DFT results

crystal & space group & system & functional & remark & result & expt. \\
\hline
Cd3Pb2Se4Te & R3m & - & HISS+SOC & - & electron effective mass m* 0.66 m_e & - \\
Al5Sb3Te3 & Pmm2 & ε_biax = +1.5% in the (001) plane & WC & - & calculated E_gap 0.5 eV & - \\
CuHg2InS4 & Cm & ε_biax = -1.2% in the (100) plane & vdW-DF-C09 & - & calculated E_gap 0.0 eV & - \\
ordered Cd0.4Hg0.6S & R3m & [1-100] axis strained uniaxially by -1.2% & PET-MAD-S 1.6 (machine-learned potential) & - & ΔE vs. the undeformed cell 0.424 meV atom⁻¹; uniaxial normal stress (compression negative) -0.424 GPa & - \\
ZrFe2Pd9 & P4/mmm & - & TASK & - & magnetic moment per atom 0.8 μ_B/atom & - \\
Zr3NbGa2C2 & P-3m1 & - & GGA-PBEsol & - & ΔEf -0.8 eV atom⁻¹ & - \\
InSnBi & P-43m & lattice fixed to that of AuSnBi & r2SCAN meta-GGA & - & mean nearest-neighbour distance 2.941 angstrom; average nearest-neighbor distance at the 8-coordinate In site 2.981 angstrom & - \\
Mg2Zn5S5Se2 & Cm & - & GGA-PBEsol & - & atomic volume 21 Å3/atom & - \\
TiSCl & C2/m & - & r²SCAN+rVV10 & - & arithmetic mean of the Voigt and Reuss shear moduli 19.47 GPa; E_Hill 49.08 GPa; νH 0.261 & - \\
Co3Ga2Al & P4/mmm & - & GGA-PBEsol & - & atomic volume 11 Å3/atom & - \\
Ti6Sn2As & P-62m & - & r²SCAN+SOC & - & near-Fermi-level density of states (DOS, window half-width ≈ 0.2 eV) 0.607 states/eV per atom & - \\
In3Au2Sb5 & C2/m & - & GGA-PBEsol & - & ΔEf 0.0 eV atom⁻¹ & - \\
C2H4N4 & P2_1/c & at p = 0.5 GPa & r²SCAN+D3(BJ) & - & frequency of the lowest Γ-point optical mode (negative values denote imaginary frequencies) 41.81 cm⁻¹ & - \\
MgHg2ZnTe4 & P-4m2 & under uniaxial strain of +1% in the [001] direction, other dimensions fixed & GGA-PBEsol & doubtful: the gap is so narrow that the bands may be inverted & electron effective mass m* 0.03 m_e & - \\
Sn2CoN2 & I4/mmm & - & MACE-MPA-0 (machine-learned potential) & doubtful: it relaxed to a cell whose proportions differ from the given one's by over 8% & elastic stiffness constant C11 137.9 GPa; elastic stiffness constant C12 60.41 GPa; elastic stiffness constant C13 71.90 GPa; elastic stiffness constant C33 220.2 GPa; elastic stiffness constant C44 -6.37 GPa & - \\
ordered Si0.5Ge0.5 & P-6m2 & ε_biax = -1.5% in the (10-10) plane & r2SCAN meta-GGA & - & frequency of the lowest Γ-point optical mode (negative values denote imaginary frequencies) 64.76 cm⁻¹ & - \\
ZrNbO4 & R-3m & - & GGA-PBEsol & - & near-Fermi-level density of states (DOS, window half-width ≈ 0.2 eV) 0.989 states/eV per atom & - \\
InPd6Te & P4/mmm & - & HSE06 hybrid DFT & - & atomic volume 16 Å3/atom & - \\
Au3Cd & I4/mmm & [110] axis strained uniaxially by -2% & BEEF-vdW & - & atomic volume 19 Å3/atom & unstrained Au3Cd (P4/mmm): volume 17.46 Å³/atom (diffraction) \\
CaLaSe2 & P4/mmm & - & PBEsol+SOC & - & elastic stiffness constant C13 17.58 GPa; elastic stiffness constant C33 158.4 GPa; elastic stiffness constant C44 22.42 GPa; νH 0.265; polycrystalline longitudinal elastic wave velocity vl 4.633 km/s; polycrystalline shear wave velocity 2.621 km/s & - \\
Cs2NiTeO6 & P-3m1 & - & r2SCAN meta-GGA & - & atomic volume 18 Å3/atom & - \\
PdPtB & Cm & - & PET-MAD-S 1.6 (machine-learned potential) & - & arithmetic mean of the Voigt and Reuss shear moduli 34.15 GPa; E_Hill 96.41 GPa; max. Γ phonon freq. (computed cell) 653.6 cm⁻¹; ΔE vs. Pmn21 order 2.511 meV atom⁻¹; νH 0.411; polycrystalline longitudinal elastic wave velocity vl 4.126 km/s & - \\
TaCrPt6 & P-6m2 & - & HSE06 hybrid DFT & - & near-Fermi-level density of states (DOS, window half-width ≈ 0.2 eV) 0.474 states/eV per atom; spin polarization P close to the Fermi level 27.84 %; largest atomic spin magnetic moment 3.486 μB & - \\
LaRu2CP & Cmcm & - & GGA-PBEsol & - & ΔEf -0.7 eV atom⁻¹ & - \\